Compound; Symmetry; Case; expt.; Functional; Remark; Result
NaFeGe2O6; C2/c; (001) surface, 7.9 Å film; -; r2SCAN+rVV10; not the ground state; EA 6.44 eV
V2CoRu; P4/mmm; -; -; RPA@PBEsol; doubtful: it includes the strain energy of another functional's geometry; E_mix (ref. VRu and VCo, both Pm-3m) -8.768 meV atom⁻¹
Y3Rh2NiIn3; P31m; Lu substituting for Y, 1 in 9; -; DFT-PBEsol; -; ΔE_sub 0.10 eV
Ir4Nb5Pd; P4/mmm; -; -; DFT-PBEsol; -; "density of states within about 0.2 eV of the Fermi energy 0.813 states/eV per atom; Hill-averaged shear modulus G_H 113.6 GPa; modulus of elasticity (Hill average) 297.9 GPa; elastic constant C11 455.1 GPa; elastic constant C12 133.2 GPa; elastic constant C13 187.6 GPa"
Sb4Se3; R-3m; neutral V(Sb) (3-fold site), Sb-rich limit, 28-atom supercell; -; r2SCAN+rVV10; doubtful: it includes the strain energy of another functional's geometry; formation enthalpy 1.76 eV
Cl6GeRbV (11-20) surface; P312; d_slab = 6.5 Å; -; DFT-r2SCAN; -; ionization potential 6.11 eV
OZn (11-20) surface; R3m; d_slab = 4.8 Å; OZn (P63mc): electron affinity 4.38 eV ((11-20) face); DFT-HSE06; -; EA 3.66 eV
ordered In0.6Ga0.4Te (010) surface; C2/m; d_slab = 8.5 Å; -; DFT-HSE06; -; density of states within about 0.2 eV of the Fermi energy 0.295 states/eV per atom